1. CSi₃ in No. 156, (0001) biaxial strain, ε = -1%: GFN1-xTB (tight binding) volume 16 Å³ per atom
2. SbBN₂ in No. 156: PET-OMAD-S (machine-learned potential) volume 11 Å³ per atom
3. HfTi3O8 in C2/m, +3% biaxial strain in the (100) plane: GFN1-xTB (tight binding) volume 10 Å³ per atom
4. Pb7Bi4Se13 in C2/m, +0.5% uniaxial strain along [100]: LDA volume 28 Å³ per atom [expt.: unstrained Pb7Bi4Se13 (C2/m): volume = 28.80 Å³/atom (300 K, diffraction)]
5. MgO in No. 225, P = 10 GPa: PBEsol volume 9 Å³ per atom [expt.: MgO (Fm-3m) at ambient pressure: volume = 9.34 Å³/atom (296 K, diffraction)]
6. IrPt2NiSi2 in R-3m: PET-MAD-S 1.6 (machine-learned potential) volume 15 Å³ per atom
7. HfTiGe2 in Pmma, -1.5% biaxial strain in the (001) plane: MACE-MPA-0 (machine-learned potential) (remark: doubtful) volume 17 Å³ per atom
8. ScSbSeTe₂ in No. 160: rev-vdW-DF2 volume 29 Å³ per atom
9. LiOH in No. 129: r²SCAN+D3(BJ) (remark: doubtful: two programs disagree under rev-vdW-DF2) volume 8 Å³ per atom [expt.: volume = 9.08 Å³/atom (diffraction)]
10. Ga₂Al₄N₃Sb₃ in No. 156, P = 1.5 GPa: rVV10 volume 18 Å³ per atom
11. HfSiO₄ in No. 216, (001) biaxial strain, ε = -2.4%: PBE volume 23 Å³ per atom [expt.: unstrained HfSiO4 (I41/amd): volume = 10.73 Å³/atom (diffraction)]
12. FeSi in Pm-3m: PBEsol volume 10 Å³ per atom